First-principles data

Calculations on GaN (gallium(III) nitride) with GW (G0W0 from PBE) yield a calculated band gap of 2.82 eV. In the lab, it shows a band gap of 3.4 eV (wurtzite, at Γ).
Calculations on orthorhombic Ga$_{4}$N$_{3}$As (No. 25) ([010]–[100] shear strain: +0.75%) with r2SCAN meta-GGA yield a calculated band gap of 0.00 eV.
With optB86b-vdW, we obtain for SnGe7 (P3m1) a calculated band gap of 0.00 eV. When SnGe7 (alloy, Fd-3m) is measured, the band gap is 0.46 eV (film, 295 K, photoluminescence peak).
With DFT (PBEsol), we obtain for hexagonal BaLa$_{3}$Sb$_{3}$S (No. 187) (under 6 GPa) a calculated band gap of 0.15 eV.